First-principles data

[GGA-PBEsol] tetragonal hafnium oxide [P4_2/nmc, #137]: theoretical smallest direct gap = 4.676 eV [measured: HfO2 (monoclinic, P21/c): smallest direct gap 5.61 eV (powder, 300 K, diffuse reflectance)]
[PET-OMat-S (machine-learned potential)] CoAu2Ag [C2/m] (remark: without LO-TO splitting): highest zone-center phonon frequency = 194 cm⁻¹
[MS2] orthorhombic NiPtGe2 [Pmn2_1, #31]: density of states within about 0.2 eV of the Fermi level = 0.278 states/eV per atom
[PET-OMat-S+D3(BJ) (machine-learned potential)] hexagonal In2SeS [P-6m2, #187], biaxially strained by -1.5% in the (0001) plane: energy relative to the unstrained cell = 3.702 meV/atom, mean in-plane stress, positive in tension = -1.459 GPa
[MACE-MPA-0+D3(BJ) (machine-learned potential)] trigonal Al3P2As [P3m1, #156]: shear modulus (Hill average) = 40.17 GPa, Young's modulus (Hill average) = 106.0 GPa, elastic constant C11 = 162.1 GPa, elastic constant C12 = 70.44 GPa, elastic constant C13 = 60.52 GPa, elastic constant C33 = 175.5 GPa
[HSE06@PBE] Cs6OCl4 [R-3c]: theoretical smallest direct gap = 3.677 eV
[PW91] RuCu2Al [R-3m] (remark: doubtful: it includes the strain energy of another functional's geometry): formation energy = -0.15 eV per atom
[DFT-LDA] orthorhombic NiNaKF4 [Fmm2, #42], external pressure of 5 GPa: net magnetic moment = 0.00 μB per atom
[MACE-MPA-0 (machine-learned potential)] orthorhombic Nb2AlLiO6 [Pmm2, #25], external pressure of 8 GPa: volume = 11.3 Å³ per atom
[GGA-PBE] fcc gold: bulk modulus = 140 GPa [measured: bulk modulus 167 GPa (fcc, 298 K)]
[LDA+U] pyrolusite (manganese dioxide), biaxially strained by -0.5% in the (001) plane: largest spin moment on one atom = 2.481 μB [measured: unstrained MnO2 (rutile, P42/mnm): ordered moment 2.34 μB (for Mn, neutron scattering)]
[SevenNet-0 (machine-learned potential)] TiCoNiSi6 [P3m1]: shear modulus (Hill average) = 38.87 GPa, Young's modulus (Hill average) = 107.7 GPa, elastic constant C11 = 203.6 GPa, elastic constant C12 = 138.7 GPa, elastic constant C13 = 121.1 GPa, elastic constant C33 = 239.0 GPa
[HSE06@PBE] monoclinic Cd2Pb3Se5 [C2/m, #12], biaxially strained by -2% in the (001) plane: theoretical band gap = 0.83 eV
[GGA-PBEsol] hexagonal niobium phosphide [P-6m2, #187], lattice fixed to that of MoP: elastic Debye temperature = 589.2 K
[PET-OMAD-S (machine-learned potential)] rhombohedral In3Sc4N7 [R-3m, #166], biaxially strained by +1% in the (0001) plane: volume = 11.9 Å³ per atom
[GGA-PBE] monoclinic GaInTeSe [P2/m, #10]: volume = 26.5 Å³ per atom
[HSE06@PBE] GeSi3O8 [R3m]: theoretical band gap = 6.76 eV
[GGA-PBEsol] tetragonal Pb4SSe3 [P4/mmm, #123], uniaxially strained by -3% along [001]: mean transverse strain = 0.167 %
[MACE-MPA-0 (machine-learned potential)] cubic barium aluminum tantalate [Fm-3m, #225]: longitudinal speed of sound in a polycrystal = 6.214 km/s, transverse speed of sound in a polycrystal = 3.560 km/s, elastic Debye temperature = 500.3 K
[GGA-PBE] orthorhombic lanthanum cobaltite [Imma, #74]: net magnetic moment = 0.22 μB per atom [measured: LaCoO3 (perovskite, pseudocubic): saturation moment per atom 0.7 μB (10 K, per Co, at 25 kOe in plane; epitaxial film, tensile-strained on SrTiO3/Si(100), SQUID magnetometry)]
[GGA-PBEsol] titanium aluminum carbide 312 MAX phase, biaxially strained by -1% in the (0001) plane (remark: doubtful: the average over energy may be far from the value at the Fermi level itself, and can even change the other way): density of states within about 0.4 eV of the Fermi level = 0.330 states/eV per atom
[PET-OMat-S+D3(BJ) (machine-learned potential)] monoclinic PtSnS4 [P2/m, #10], biaxially strained by +1% in the (100) plane: lowest optical phonon at the zone centre (negative if imaginary) = 105.9 cm⁻¹
[GGA-PBE] cubic SnAg4Mg [F-43m, #216]: formation energy = -0.05 eV per atom
[optB88-vdW] Sn3SiO8 [C2/m]: mean electron effective mass = 0.23 electron masses
[PET-OMat-S (machine-learned potential)] orthorhombic NiPtCoFe [Pmmm, #47]: formation energy = -0.15 eV per atom
[AM05] Ru [Fm-3m]: bulk modulus = 347 GPa [measured: Ru (P63/mmc): bulk modulus 316 GPa]
[r2SCAN meta-GGA] orthorhombic PdMnKF5 [Imma, #74]: largest spin moment on one atom = 4.550 μB
[GGA-PBEsol] Al3InO6 [R3]: density = 5.116 g/cm³, mean distance to the nearest neighbour = 1.898 Å, lattice constant a = 4.963 Å, lattice constant c = 13.32 Å, mean distance from the In site to its 6 nearest neighbours = 2.172 Å
[PBE+U] trigonal Cr5Rb3O9 [P31m, #157]: net magnetic moment = 0.88 μB per atom
[GGA-PBEsol] orthorhombic Al3TaLaBa3O12 [Amm2, #38]: formation energy = -3.04 eV per atom
[DFT-LDA] orthorhombic NiCoGeSi [Pmm2, #25], biaxially strained by -3% in the (100) plane: mean Fermi velocity = 3.082 10⁵ m/s
[GGA-PBE] cubic rubidium lead bromide [Pm-3m, #221]: volume = 42.9 Å³ per atom